DFT results

When P (Cmce) is measured, the volume is 19.03 Å³/atom (293 K, diffraction). r2SCAN+rVV10 gives rhombohedral P a volume per atom of 15.8 Å^3/atom.
r2SCAN+U gives MnCl2 (space group No. 122) a volume per atom of 28.2 Å^3/atom.